First-principles data

When SrMn2As2 (I4/mmm) is calculated with r²SCAN, the maximum on-site magnetic moment is 3.88 μB, the saturation magnetization is 0.00 T and the min(E$_{non}$-FM) − E$_{FM}$ is -445 meV per magnetic atom. When SrMn2As2 (trigonal CaAl2Si2-type, P-3m1) is measured, the ordered moment is 3.6 μB (for Mn, neutron diffraction). When CsTbCdTe$_{3}$ (Cmcm, no. 63) is calculated with HSE06+D3 (remark: 4f moments left out), the net spin moment is 0.00 μB per atom. We ran HSE06+D3 on MgPSe$_{2}$S (C2/m, no. 12) and found that its computed VBM–CBM gap is 3.09 eV. When the (310) surface of K3NbTe4 (I-43m) is calculated with r²SCAN+rVV10, the γ$_{surf}$ is 0.36 J m-2. We ran r²SCAN on F in an interstitial position in Nb$_{3}$SiC (Cmcm, no. 63) and found that its F–host binding energy for a single guest atom is 1.25 eV, its effective volume of one added fluorine atom is 8.7 Å3 and its change in total cell magnetisation on addition of one fluorine atom is 0.00 μB. We ran r²SCAN on SrAu$_{2}$In$_{2}$ (Pnma, no. 62) and found that its volumetric mass density is 9.52 g/cm^3, its energy relative to competing phases is -15 meV/atom, its cohesion energy is 3.33 eV atom⁻¹ and its Fermi-level density of states is 0.43 per eV per atom. When ordered Zr$_{0.5}$Ti$_{0.5}$Te$_{2}$ (P2/m, no. 10) is calculated with vdW-DF3-opt2, the V/N is 27.9 Å3/atom. When CrTe$_{16}$Se$_{7}$O$_{56}$ (Cm, no. 8) is calculated with HSE06+D3, the V/N is 15.0 Å3/atom. We ran HSE06 on Pr3SbO7 (Cmcm) (remark: 4f levels left out) and found that its computed VBM–CBM gap is 4.55 eV. When Fe3Ni13 (P-6m2) is calculated with r²SCAN, the average energy of a set of vacancies is 1.44 eV. We ran HSE06, as a correction to r²SCAN+rVV10 on a (11-1)-oriented surface of Ag2HgSnTe3S (Cm) (remark: a learned potential puts a cut that couldn't be used 0.05 J/m² lower) and found that its E$_{vac}$ − E$_{VBM}$ (HSE06) is 5.37 eV and its E$_{vac}$ − E$_{CBM}$ (HSE06, most stable face) is 4.77 eV. We ran r²SCAN on Sc2Ni2Si (Immm) and found that its volumetric mass density is 5.12 g/cm^3, its energy relative to competing phases is 20 meV/atom, its cohesion energy is 5.12 eV atom⁻¹ and its Fermi-level density of states is 0.74 per eV per atom. We ran RPBE on the (131) surface of YGe$_{3}$ (Cmcm, no. 63) and found that its O adsorption energy (RPBE) is -0.972 eV. When Ga$_{4}$C$_{3}$ (R-3m, no. 166) (no spin) is calculated with r²SCAN, the volumetric mass density is 6.06 g/cm^3 and the cohesion energy is 4.42 eV atom⁻¹. When clinopyroxene MgGeO$_{3}$ (C2/c, no. 15) is calculated with r²SCAN, the volumetric mass density is 4.43 g/cm^3, the energy relative to competing phases is -3 meV/atom and the cohesion energy is 5.15 eV atom⁻¹. In experiments on MgGeO3 (ilmenite, R-3), the density is 4.97 g/cm³. When Au$_{2}$Zn (I4/mmm, no. 139) is calculated with r²SCAN, the V/N is 16.2 Å3/atom. We ran r²SCAN+U on MnSn$_{2}$O$_{6}$ (P4$_{2}$/mnm, no. 136) and found that its volumetric mass density is 6.43 g/cm^3 and its energy relative to competing phases is 40 meV/atom. We ran PET-MAD, on structures that it relaxed and DFT didn't on the (100) surface of AlV$_{3}$O$_{9}$ (C2/c, no. 15) (remark: on (100), C next to Al, H to O) and found that its co-adsorption energy of neighbouring CH$_{4}$ fragments from a machine-learning interatomic potential at its own optimised geometries is -0.40 eV. We ran PBEsol on TiV$_{2}$Ga (Cmcm, no. 63) and found that its bulk modulus B$_{0}$ is 156 GPa. When TaSn$_{2}$ (Fddd, no. 70) is calculated with r²SCAN, the bulk modulus B$_{0}$ is 112 GPa. We ran r²SCAN on Eu$_{3}$Ag$_{2}$ (P4/mbm, no. 127) and found that its V/N is 30.7 Å3/atom. In the lab, Eu3Ag2 (P4/mbm) shows a volume of 32.32 Å³/atom (diffraction). We ran r²SCAN on N in an interstitial position in Ti$_{5}$NbC$_{4}$ (C2/m, no. 12) and found that its N–host binding energy for a single guest atom is 4.56 eV, its effective volume of one added nitrogen atom is -0.5 Å3 and its change in total cell magnetisation on addition of one nitrogen atom is -2.16 μB. When interstitial H in SmCu4Be (P-6m2) is calculated with r²SCAN (remark: in a cell of 12 atoms), the H–host binding energy for a single guest atom is 0.22 eV and the effective volume of one added hydrogen atom is 2.4 Å3. We ran r²SCAN on aragonite CaCO$_{3}$ and found that its optical dielectric constant calculated with r2SCAN is 2.76. Experiment gives CaCO3 (calcite, R-3c) an electronic permittivity of 2.182 (along c, extrapolated from visible refractive index, refractive index dispersion). When Y$_{8}$ScAl$_{7}$O$_{24}$ (P-1, no. 2) is calculated with r²SCAN0, the V/N is 10.3 Å3/atom. We ran HSE06 with spin-orbit coupling on BGO (Bi$_{4}$Ge$_{3}$O$_{12}$) and found that its HSE06 direct–fundamental gap difference including SOC is 0.05 eV and its HSE06 band gap reduction due to spin-orbit coupling is 0.48 eV. When InTa$_{2}$Se$_{4}$ (Imm2, no. 44) is calculated with r²SCAN+rVV10, the particle elongation (Gibbs–Wulff construction) is 1.08, the flatness of the crystal's equilibrium form is 3.68, the Wulff area fraction of the main facet family is 64 %, the mean specific surface energy of the Wulff polyhedron is 0.40 J m-2, the formation energy ΔE$_{f}$ for a 5 nm crystallite is -0.722 eV atom⁻¹ and the degree of sphericity of the equilibrium crystal habit is 0.69. When Ba$_{4}$Nb$_{14}$O$_{23}$ (Cmmm, no. 65) is calculated with r²SCAN, the shear modulus of elasticity is 98 GPa and the E is 250 GPa. We ran RPBE on the (101) surface of ScCd$_{15}$ (P4/mmm, no. 123) (remark: relaxed again to a volume 11% larger than its try's) and found that its H adsorption energy (RPBE) is -0.01 eV, its O adsorption energy (RPBE) is -1.04 eV and its hydrogen adsorption energy minus oxygen adsorption energy calculated with the RPBE functional is 1.02 eV. We ran r²SCAN+U on double perovskite Nd$_{2}$CoMnO$_{6}$ (remark: 4f levels left out) and found that its computed min. direct gap is 2.10 eV. When ordered MgSe$_{0.8}$S$_{0.2}$ (R-3m, no. 166) is calculated with r²SCAN+rVV10, the shear modulus of elasticity is 50 GPa and the E is 121 GPa. We ran r²SCANh on Cu12TaO4(PO4)3 (P3m1) and found that its net spin moment is 0.00 μB per atom.